At the r2SCAN level, GdAu₃O₆ in P6₃mc, No. 186 shows a volume of 14 Å³/atom. According to Boltzmann equation in r2SCAN, PbNd₃Sn₃TaO₁₄ in C2/c, No. 15 has a share of the lattice thermal conductivity that is tunnelling between modes at 300 K by the Boltzmann equation in r2SCAN of 41.00 %, a ratio of the best direction's lattice thermal conductivity to the worst's at 300 K by the Boltzmann equation in r2SCAN of 1.23, a lattice thermal conductivity in its worst direction at 300 K by the Boltzmann equation in r2SCAN of 1.45 W/(m K), a mean width of the phonons, as a share of their frequency, in r2SCAN at 300 K of 4.1 % and a mean lattice thermal conductivity in r2SCAN at 300 K of 1.61 W/(m K). According to HSE06, CdSnI6 in R3 has a calculated least direct gap of 1.75 eV. At the r2SCAN+rVV10 level, the (30-1) surface of Sb3AsO6 in P21 shows a surface energy of 0.6 J/m2. At the PBEsol level, ScTe in P4/nmm, No. 129 shows a logarithmic mean energy of the phonons that couple of 11.5 meV, a London penetration depth without defects of 64 nm, a coherence length without defects of 1278 nm and a product of λ and the phonons' mean square energy of 99 meV². At the r2SCAN level, Zr₃N₂ in Immm, No. 71 shows a width of the hyperbolic range of photon energy of 0.00 eV, a chroma C* of 4, a lightness L* of 80, a redness a* of 0.00, a yellowness b* of 4 and a least plasma energy over polarisations of 3.39 eV. At the HSE06 level, Ba₂DyBiO₆ in R3̄, No. 148 (remark: 4f levels left out) shows a calculated least direct gap of 3.97 eV. According to HSE06+D3, HgCl₂ in Pnnm, No. 58 has a highest vibration at Γ, without the longitudinal shift, in HSE06 of 367 cm⁻¹, a share of the strongest infrared line in the strength of all, in HSE06 of 34 %, a strength of the strongest infrared line in HSE06 of 75 km/mol per formula unit, a strength per volume of all the infrared lines in HSE06 of 2.70 km/mol per Å³ and a frequency of the strongest infrared line in HSE06 of 367 cm⁻¹. According to r2SCAN, LiAg₃(112) in I4/mmm, No. 139 has a work function of 4.0 eV. At the r2SCAN level, TaNbN₂(101̄1) in P6̄m2, No. 187 shows a surface energy of 2.9 J/m2. At the Boltzmann equation in r2SCAN level, Ba₃HgAl₂O₅Te in P2₁3, No. 198 (temperature: 300) shows a mean lattice thermal conductivity at 300 K by the Boltzmann equation in r2SCAN of 1.16 W/(m K), a lattice thermal conductivity in its worst direction at 300 K by the Boltzmann equation in r2SCAN of 1.16 W/(m K), a ratio of the best direction's lattice thermal conductivity to the worst's at 300 K by the Boltzmann equation in r2SCAN of 1.00, a mean width of the phonons, as a share of their frequency, in r2SCAN at 300 K of 2.0 % and a share of the lattice thermal conductivity that is tunnelling between modes at 300 K by the Boltzmann equation in r2SCAN of 24.00 %. At the HSE06, on the structure from r2SCAN+U level, MgVO₃ in Pnma, No. 62 shows an electronic permittivity of 5.68. At the HSE06+D3 level, WSe2 in P-6m2 shows a calculated band gap of 1.2 eV. In the lab, WSe2 (phase not stated) shows a band gap of 1.2 eV (indirect, bulk, p-type). At the HSE06 level, Sc₃Hf₂Pt₂Au₃Sn₅ in Imm2, No. 44 shows a volume of 22 Å³/atom. At the r2SCAN level, CdGa₂SiP₄ in I4̄, No. 82 shows an electronic permittivity by r2SCAN of 9.69. At the r2SCAN level, Te₂Se in P2₁2₁2, No. 18 shows a net magnetic moment of 0.0 μB/atom. According to r2SCAN, HfGeSi in Cmcm, No. 63 has a formation energy of -0.5 eV/atom. At the r2SCAN+U level, Ti2VO6 in Pmn21 shows a net magnetic moment of 0.0 μB/atom. According to PBEsol, with the gap widened to HSE06's, InTe in Pnnm, No. 58 (carriers: holes) has an electronic permittivity with the gap widened to HSE06's of 14.3 and a static permittivity with the gap widened to HSE06's of 21.9. According to r2SCAN+rVV10, Li₃InSn₂ in Cmcm, No. 63 has a formation energy of -0.3 eV/atom. At the r2SCAN level, KTaO₂F(112̄2) in P3₁21, No. 152 shows a surface energy of 0.7 J/m2. According to r2SCAN, harmonic, PtHfO₄ in Cmmm, No. 65 has a lowest optical phonon at Γ (negative if imaginary) by r2SCAN of 120 cm⁻¹, a highest phonon at Γ without the LO shift by r2SCAN of 797 cm⁻¹, a lowest phonon among the waves that double the cell (negative if imaginary) by r2SCAN of -54 cm⁻¹, a most imaginary phonon (negative, or 0 if there is none) by r2SCAN of -54 cm⁻¹ and a top of the phonon spectrum by r2SCAN of 812 cm⁻¹. According to r2SCAN, Os₁₁IrSi₁₂ in P3, No. 143 (remark: the magnetic order is undecided) has a net magnetic moment of 0.0 μB/atom. According to r2SCAN, ScNb4C4N in I4/mmm has a bulk modulus of 287 GPa. At the r2SCAN+rVV10 level, NaGaSb₄ in C2, No. 5 shows a net magnetic moment of 0.0 μB/atom. According to Boltzmann equation in PET-MAD, on a structure that the potential relaxed and DFT didn't, Hg2CdZnSe4 in I-42m (temperature: 300) has a mean lattice thermal conductivity at 300 K by the Boltzmann equation in a learned potential of 0.69 W/(m K), a lattice thermal conductivity in its best direction at 300 K by the Boltzmann equation in a learned potential of 0.83 W/(m K), a lattice thermal conductivity in its worst direction at 300 K by the Boltzmann equation in a learned potential of 0.42 W/(m K), a ratio of the best direction's lattice thermal conductivity to the worst's at 300 K by the Boltzmann equation in a learned potential of 1.96, a mean lattice thermal conductivity with one isotope of each element at 300 K by the Boltzmann equation in a learned potential of 0.69 W/(m K) and a mean width of the phonons, as a share of their frequency, at 300 K by the Boltzmann equation in a learned potential of 6.35 %. According to r2SCAN, the (112) surface of NiSO4 in Cmcm has a surface energy of 0.6 J/m2. At the HSE06 level, YOI in P4/nmm, No. 129 shows a calculated band gap of 4.4 eV. According to r2SCAN, LaMnO3 in Pnma has a calculated band gap of 0.0 eV. Measurements on it find a band gap of 1.3 eV (orthorhombic perovskite). At the r2SCAN, from the optical spectrum level, Ca2Nd2TeSe3 in I4/mmm shows a plasma energy of the free electrons of 4.44 eV. At the PBEsol level, Pd₂Cu₂H₃ in Cmmm, No. 65 shows a bulk modulus of 178 GPa. At the r2SCAN level, Li₅Si₂B₁₂ in P1̄, No. 2 shows a density of 1.86 g/cm³, an energy above competing phases of 37 meV/atom, a cohesive energy of 5.03 eV/atom and a states at Fermi level of 0.06 per eV per atom.